Pt2Ga3 (space group P-3m1), neutral Ga interstitial, 30-atom cell / r2SCAN / DOS near E_F (about ±0.4 eV): 0.227 states/eV per atom
cadmium telluride (CdTe), (110) surface plane, 13.8 Å film / PBEsol / computed bandgap: 1.22 eV; vs experimental value: bulk CdTe (F-43m): band gap = 1.45 eV (bulk)
ordered Sn0.5Si0.5C (space group P3m1, trigonal), (11-20) surface plane, 6.7 Å film / PBE / surface formation energy: 1.60 J m⁻²
fluorite-type Al2Cu, neutral antisite Al on the Cu sublattice (Al_{Cu}), 24-atom cell / PBEsol / mean radial shift ⟨Δr⟩ of the defect's first neighbours (negative if inward): 0.126 Å / largest atomic shift in the host crystal: 0.126 Å
BiRuO3 (space group R3c), (11-20) surface, 5.8 Å film / RPBE (remark: doubtful: it includes the strain energy of another functional's geometry) / surface formation energy: 0.60 J m⁻²
titanium molybdenum tungsten selenide (Ti3MoW2Se12) (space group P-62m, hexagonal) / PBE+D3(BJ) (remark: doubtful: the average over energy may be far from the value at the Fermi level itself, and can even change the other way) / DOS near E_F (about ±0.4 eV): 0.313 states/eV per atom
Ti-Mo compound TiMo (space group Cmmm, orthorhombic), (100) surface plane, 7.9 Å film / PBE+rVV10L (remark: doubtful: it includes the strain energy of another functional's geometry) / surface formation energy: 2.70 J m⁻²
TaNb2W3C5 (space group Cm) / PET-OMAD-S (machine-learned potential) / cell volume per atom: 11.2 Å³ per atom
titanium gallium arsenide (Ti2GaAs3) (space group P-6m2, hexagonal), Ge substituting for As (Ge_{As}) (next to 3 Ga and 3 Ti), 1 in 12 / r2SCAN / energy of substitution: 0.52 eV
ordered In0.75Ga0.25S (space group Pm, monoclinic) / WC (remark: doubtful: it includes the strain energy of another functional's geometry) / E_form: -0.54 eV atom⁻¹
cadmium mercury zinc selenide (CdHgZnSe3) (space group P3m1, trigonal), (11-20) surface plane, 6.3 Å film / HSE06 / computed minimum vertical band gap: 2.172 eV
ordered Ta0.5Nb0.5P (space group Imm2, orthorhombic), neutral antisite Nb on the Ta sublattice (Nb_{Ta}), under -2% of biaxial strain in the (001) plane ({001} on the underlying tetragonal axes), 36-atom cell, from the pure elements / PET-OMat-S+D3(BJ) (machine-learned potential) / formation energy E_f: -0.10 eV
MgGeSn2O6 (space group R3, rhombohedral) / r2SCAN / E_form: -1.79 eV atom⁻¹
In6P3As2Sb (space group P-4m2, tetragonal), neutral In-site vacancy (V_{In}) (site 2 of 3), 24-atom cell / PBEsol / mean radial shift ⟨Δr⟩ of the defect's first neighbours (negative if inward): -0.504 Å / largest atomic shift in the host crystal: 1.154 Å
HP3-silicon disulfide, (110) surface plane, 12.0 Å film / PBE / surface formation energy: 0.56 J m⁻²
Mn-Au compound MnAu2 (space group I4/mmm, tetragonal) / PBE / lattice constant a: 3.397 Å / unit cell dimension c: 8.791 Å; vs experimental value: a = 3.369, c = 8.756 Å (tetragonal)
ordered W0.5Mo0.5S2 (space group P-6m2, hexagonal) / HSE06 / computed widest band gap in the vicinity of the Fermi level: 1.522 eV / computed E_LUMO − E_HOMO: 1.522 eV; vs experimental value: W0.5Mo0.5S2 (alloy, P63/mmc): band gap = 1.4 eV (photoluminescence at ambient conditions)
lithium sodium carbonate (NaLiCO3) (space group C2/m, monoclinic) / r2SCAN (remark: doubtful) / directionally averaged hole effective mass (harmonic mean): 2.540 m_e
zirconium tungsten carbide (ZrWC) (space group P3m1, trigonal) / PBEsol / frequency of the lowest Γ-point optical mode (negative values denote imaginary frequencies): 132.5 cm⁻¹
hcp strontium (space group P6_3/mmc, hexagonal) / LDA (VWN) / DOS near E_F (about ±0.2 eV): 1.543 states/eV per atom / Fermi-surface average of v_F: 2.415 10⁵ m/s
B2 ruthenium aluminide, neutral H interstitial (H_{i}), 32-atom cell, Ru-rich / PBE (remark: doubtful: it includes the strain energy of another functional's geometry) / formation energy E_f: 0.45 eV
Sn3PtSe8 (space group C2/m), sheet, 1 layer / HSE06@PBE / computed bandgap: 1.45 eV
In2PSb (space group R3m), neutral Sb-on-P antisite, 28-atom cell, from the pure elements / SCAN (remark: doubtful: it includes the strain energy of another functional's geometry) / formation energy E_f: 0.14 eV
ordered Sn0.4Ge0.3Si0.3 (space group Imm2, orthorhombic), Al substituting for Sn (Al_{Sn}) (next to 2 Si and 2 Sn), 25% Al / LAK / DOS near E_F (about ±0.4 eV): 0.147 states/eV per atom
TeSe5 (space group P1, triclinic), P substituting for Se (P_{Se}) (site 1 of 5), 1 in 25 / PBE / lattice constant a: 4.507 Å / length of lattice vector b: 6.692 Å / unit cell dimension c: 6.811 Å / average distance from the dopant site to its 2 nearest neighbors: 2.302 Å / lattice volume change on a per-atom basis: -3.092 %
ordered Hf0.5Zr0.5 (space group P-6m2, hexagonal), under -3% of biaxial strain in the (0001) plane / LDA / DOS near E_F (about ±0.4 eV): 1.143 states/eV per atom
cubic rhenium trioxide, neutral O-site vacancy (V_{O}), 32-atom cell / rev-vdW-DF2 (remark: doubtful) / DOS near E_F (about ±0.4 eV): 0.331 states/eV per atom
ordered Ga0.5Al0.5As0.5Sb0.5 (space group R3m, rhombohedral), (11-20) surface plane, 10.6 Å film / PBE / EA: 4.28 eV
Sc-Ta-Mn-Co compound ScTaMnCo (space group P4mm, tetragonal), (110) surface plane, 10.8 Å film / PBEsol (remark: doubtful) / surface formation energy: 2.46 J m⁻²
ordered NaCl0.6Br0.4 (space group C2/m, monoclinic), (100) surface plane, 9.1 Å film / BLYP (remark: doubtful: it includes the strain energy of another functional's geometry) / surface formation energy: 0.15 J m⁻²
B1 aluminum nitride, neutral O interstitial (O_{i}), 32-atom cell / PBEsol / computed widest band gap in the vicinity of the Fermi level: 4.248 eV / computed E_LUMO − E_HOMO: 4.248 eV; vs experimental value: undoped AlN (hexagonal, P63mc): band gap = 6.28 eV (0 K)
ordered Ge0.25Si0.75 (space group Amm2, orthorhombic), neutral Si-site vacancy (V_{Si}) (next to 4 Si), under +0.75% of biaxial strain in the (11-20) plane, 32-atom cell / PBE / computed E_LUMO − E_HOMO: 0.000 eV